Calculated properties

1. ordered Cd0.5Zn0.5S [P3m1, #156], -2% equibiaxial strain in (11-20): HSE06@PBE calculated smallest direct gap 2.464 eV
2. BiPb2ScO6 [Amm2, #38], in the ScPb2TaO6 lattice: HSEsol calculated smallest direct gap 0.721 eV
3. Li3VO4 [Pmn21]: DFT-HSE06 calculated smallest direct gap 5.719 eV; vs observed: optical gap 3.87 eV (single crystal, UV-visible transmission edge)
4. AlInSc2N4 [P2/m, #10], under +3.6% shear between [100] and [010]: DFT-PBE calculated smallest direct gap 1.488 eV
5. AlNi2Ti2P [R3m, #160], in the Ti2Pt2AlP lattice: r2SCANh calculated smallest direct gap 0.899 eV
6. ordered CdSe0.5Te0.5 [P3m1, #156]: HSE06@PBE calculated smallest direct gap 0.809 eV
7. cubic SrF2 [Fm-3m], +1% biaxial strain in the (110) plane: PBE+SOC calculated smallest direct gap 7.051 eV
8. wurtzite magnesium telluride: DFT-HSE06 calculated smallest direct gap 3.136 eV; vs observed: band gap 3.49 eV (β, wurtzite, direct)
9. Al3ScB2N6 [P3m1, #156]: GW (G0W0@PBE) calculated smallest direct gap 4.611 eV
10. In6Se5S, sheet, ε_biax = +1.2% in plane: HSE06@PBE calculated smallest direct gap 2.288 eV
11. CsPbBr2I [Amm2]: DFT-PBEsol calculated smallest direct gap 1.504 eV
12. Pb3HfZrTiO9 [P3m1], +1% biaxial strain in the (0001) plane: PBE0 calculated smallest direct gap 4.801 eV
13. Ru4Ge3Si [R3]: GW (G0W0@PBE) (remark: doubtful: the step to a band edge, which was taken from another method's bands, may not hold here) calculated smallest direct gap 0.388 eV
14. TlAlF4 (thallium tetrafluoroaluminate) [I4/mcm, #140], -0.75% equibiaxial strain in (110): HSE06@PBE calculated smallest direct gap 5.312 eV
15. ordered In0.25Al0.75As [Amm2, #38], -1.5% biaxial (010) strain at constant perpendicular cell length: PBE0@PBE calculated smallest direct gap 2.500 eV
16. GeSi2O6 [C222, #21]: DFT-PBEsol calculated smallest direct gap 4.637 eV
17. Cu7InO4 [C2/m, #12], +2.25% equibiaxial strain in (001): revTPSS calculated smallest direct gap 0.566 eV
18. MgZn2O3 [Cm], -2% uniaxial strain along [010]: DFT-PBE calculated smallest direct gap 1.365 eV; vs observed: MgZn2O3 (alloy, P63mc): band gap 3.99 eV (film, optical transmission)
19. Sn2HfSiO8 [Pmmm, #47], +1% equibiaxial strain in (001): HSE06@PBE calculated smallest direct gap 3.378 eV
20. scheelite-type zirconium germanate: HSE06@PBE calculated smallest direct gap 6.099 eV
21. ordered InP0.5As0.5 [P-4m2, #115], P = 2 GPa: DFT-HSE06 calculated smallest direct gap 1.140 eV
22. monoclinic zinc tungstate, +1.5% [100] uniaxial strain, lateral dimensions fixed: HSE06@PBE calculated smallest direct gap 4.790 eV
23. BiSbTe3 [R3m, #160]: DFT-HSE06 calculated smallest direct gap 0.572 eV
24. ordered W0.25Mo0.75S2 [Pmm2, #25], +2% equibiaxial strain in (010): PBE+D3(BJ) calculated smallest direct gap 1.254 eV
25. ordered MgS0.5Se0.5 [P-4m2, #115], +3.6% biaxial (001) strain at constant perpendicular cell length: GW (G0W0@PBEsol) calculated smallest direct gap 3.916 eV
26. monoclinic tungstic oxide [P21/c, #14]: HSE06@PBE calculated smallest direct gap 2.959 eV; vs observed: smallest direct gap 3.5 eV (direct optical gap, photoelectrochemical)
27. ordered Mg0.5Cd0.5Te [P3m1, #156]: PBE0 calculated smallest direct gap 2.886 eV
28. ordered Cd0.5Zn0.5Te [P3m1, #156], +1.6% biaxial (0001) strain at constant perpendicular cell length: PBE+D3(BJ) calculated smallest direct gap 0.822 eV
29. VLiK2S4 [Fddd, #70]: DFT-HSE06 calculated smallest direct gap 2.592 eV
30. Nb2KRbO6 [P4/mmm, #123], +1.6% [001] uniaxial strain, lateral dimensions fixed: DFT-r2SCAN calculated smallest direct gap 1.912 eV
31. NbScBa2O6 [P4/mmm, #123], P = 7.5 GPa: r2SCAN+rVV10 calculated smallest direct gap 0.989 eV
32. ordered In0.5Sc0.5N [P3m1, #156], P = 6 GPa: GLLB-SC calculated smallest direct gap 2.844 eV